DFT results

Task: estimate the PBE result for Cd3Hg3S5Te [P3m1] (remark: doubtful: it includes the strain energy of another functional's geometry).
Answer: formation energy from the elements -0.5 eV per atom

Task: estimate the PBE+rVV10L result for WTiCGe [R3m] (remark: doubtful: it includes the strain energy of another functional's geometry).
Answer: formation energy from the elements -0.4 eV per atom

Task: estimate the PBEsol result for Al3P2As [P3m1].
Answer: formation energy from the elements -0.5 eV per atom

Task: estimate the rev-vdW-DF2 result for B2NP [C2/m].
Answer: formation energy from the elements -0.3 eV per atom

Q: What does PBE+D3(BJ) give for ordered Hf0.25Zr0.75S0.5Se1.5 [Pm]?
A: The formation energy from the elements is -1.4 eV per atom.

Task: estimate the PBEsol result for sinoite (disilicon dinitride oxide).
Answer: formation energy from the elements -1.7 eV per atom
Experiment gives it a formation enthalpy of -888 kJ/mol (powder, 298.15 K, Knudsen-cell mass spectrometry).

Q: What does PET-OMat-S (machine-learned potential) give for BaZrGa6 [P4/mmm]?
A: The formation energy from the elements is -0.3 eV per atom.

Task: estimate the PBE result for InAgO [Cmme].
Answer: formation energy from the elements -0.3 eV per atom

Task: estimate the r2SCAN result for MnFe3 [Cmmm] (remark: doubtful).
Answer: formation energy from the elements 0.7 eV per atom

Task: estimate the vdW-DF-cx result for Fe3Ni2 [P4/mmm].
Answer: formation energy from the elements 0.0 eV per atom

Task: estimate the PET-OMat-S (machine-learned potential) result for Sc2Ru3Ni3C2 [P-4m2].
Answer: formation energy from the elements -0.3 eV per atom

Q: What does MACE-MPA-0 (machine-learned potential) give for ordered Mg0.1Cd0.1Zn0.8Se [P3m1]?
A: The formation energy from the elements is -0.8 eV per atom.